Simulation summary

When ErMn2O5 [Pbam, orthorhombic] is calculated with r2SCAN+U, the average volume per atom is 10.8 Å3/atom. Experimentally, it has a volume of 10.78 Å³/atom (diffraction).